Computed values

AsNaSr (#216); r²SCAN+D4; computed largest energy gap near the Fermi level: 1.795 eV; computed HOMO-LUMO gap: 1.795 eV
Cd4HgS2Se3 (#1), Hg_i×, 30 atoms per supercell; DFT-PBEsol; computed largest energy gap near the Fermi level: 0.403 eV; computed HOMO-LUMO gap: 0.403 eV
Ba2LaO6Ta (#12); r²SCANh; computed largest energy gap near the Fermi level: 4.952 eV; computed HOMO-LUMO gap: 4.952 eV
cubic BaO3Sn (#221), Nb_Ba, site fraction 1/8; hybrid DFT (HSE06); computed largest energy gap near the Fermi level: 2.279 eV; computed HOMO-LUMO gap: 0.000 eV; vs experimental value: undoped BaO3Sn (Pm-3m): band gap 3.15 eV (powder, diffuse reflectance)
K4BeP2 (R-3m); hybrid DFT (HSE06); computed largest energy gap near the Fermi level: 1.809 eV; computed HOMO-LUMO gap: 1.809 eV
Na2ZnSn2S6 (Fdd2); DFT (r2SCAN); computed largest energy gap near the Fermi level: 2.200 eV; computed HOMO-LUMO gap: 2.200 eV; vs experimental value: band gap 2.71 eV (orthorhombic)
InN6Sc2Y3 (#10), S_N (next to 2 Sc and 4 Y), site fraction 1/12; hybrid DFT (HSE06); computed largest energy gap near the Fermi level: 1.131 eV; computed HOMO-LUMO gap: 0.000 eV
BiLaO2Te (#107), Bi_La×, 25 atoms per supercell; SG4; computed largest energy gap near the Fermi level: 0.922 eV; computed HOMO-LUMO gap: 0.922 eV
Al7As4GaSb4 (#160), Vac_As× (site 1 of 4), 48 atoms per supercell; M05-2X (remark: doubtful: the run may have ended in a false, metastable or unconverged electronic or spin state); computed largest energy gap near the Fermi level: 0.266 eV; computed HOMO-LUMO gap: 0.000 eV; net magnetic moment of the simulation cell (spin only): 0.500 μB; maximum spin magnetic moment on a single atom: 0.075 μB
Y2Si2O7 (P21/m), Fe substituting for Si (site 1 of 2), 1 in 8; hybrid DFT (HSE06); computed largest energy gap near the Fermi level: 2.628 eV; computed HOMO-LUMO gap: 2.628 eV; net magnetic moment of the simulation cell (spin only): 4 μB; maximum spin magnetic moment on a single atom: 3.096 μB
BaH4I2O2 (#15), Te_I, site fraction 1/8; hybrid DFT (HSE06); computed largest energy gap near the Fermi level: 2.796 eV; computed HOMO-LUMO gap: 1.327 eV; net magnetic moment of the simulation cell (spin only): 1 μB; maximum spin magnetic moment on a single atom: 0.448 μB
Al3As2Ga3P4 (#6); hybrid DFT (HSE06); computed largest energy gap near the Fermi level: 2.103 eV; computed HOMO-LUMO gap: 2.103 eV
MgCdZn4Te6 (P1), neutral Zn vacancy (site 4 of 4), 36-atom cell; r²SCAN+D3(BJ)-ATM; computed largest energy gap near the Fermi level: 1.771 eV; computed HOMO-LUMO gap: 0.000 eV
ZrTi3O8 (P-4m2), neutral Ti interstitial, 48-atom cell; hybrid DFT (HSE06) (remark: doubtful: the run may have ended in a false, metastable or unconverged electronic or spin state); computed largest energy gap near the Fermi level: 2.450 eV; computed HOMO-LUMO gap: 0.000 eV; net magnetic moment of the simulation cell (spin only): 0.500 μB; maximum spin magnetic moment on a single atom: 0.554 μB
Cu2InAlSe4 (I-42m); r²SCAN50; computed largest energy gap near the Fermi level: 3.763 eV; computed HOMO-LUMO gap: 3.763 eV
Ge3SeSn2Te4 (#8); TASK; computed largest energy gap near the Fermi level: 0.656 eV; computed HOMO-LUMO gap: 0.656 eV
InAl4P4As (R3m), neutral In vacancy, 40-atom cell; hybrid DFT (HSE06) (remark: doubtful: the moment doesn't fit the electron count, so bands are partly filled on this k-mesh); computed largest energy gap near the Fermi level: 1.044 eV; computed HOMO-LUMO gap: 0.000 eV; net magnetic moment of the simulation cell (spin only): 1.5 μB; maximum spin magnetic moment on a single atom: 0.346 μB
Hf4S8Te2Zr, two-dimensional structure; DFT (r2SCAN); computed largest energy gap near the Fermi level: 0.357 eV; computed HOMO-LUMO gap: 0.357 eV
CdMgSe2 (#115), Bi_Se, site fraction 1/16; hybrid DFT (HSE06) (remark: doubtful); computed largest energy gap near the Fermi level: 0.870 eV
SrLaPSe (R3m); hybrid DFT (HSE06); computed largest energy gap near the Fermi level: 1.536 eV; computed HOMO-LUMO gap: 1.536 eV
CdO4U (#65), Vac_O× (3-fold site), 24 atoms per supercell; DD-RSH-CAM (remark: doubtful); computed largest energy gap near the Fermi level: 3.296 eV
NpO2 (#225); hybrid DFT (HSE06); computed largest energy gap near the Fermi level: 2.571 eV; computed HOMO-LUMO gap: 2.571 eV; maximum spin magnetic moment on a single atom: 3.014 μB; vs experimental value: NpO2 (Fm-3m): optical gap 2.85 eV (give or take 0.1, at room temperature, by optical absorption, on an epitaxial film)
tetragonal MoO4Sr; hybrid DFT (HSE06); computed largest energy gap near the Fermi level: 5.213 eV; computed HOMO-LUMO gap: 5.213 eV
CuF5Zn (#15), O_F (site 1 of 3), site fraction 1/20; DFT (r2SCAN) (remark: not the ground state; doubtful: the cell isn't fully relaxed); computed largest energy gap near the Fermi level: 0.414 eV; computed HOMO-LUMO gap: 0.414 eV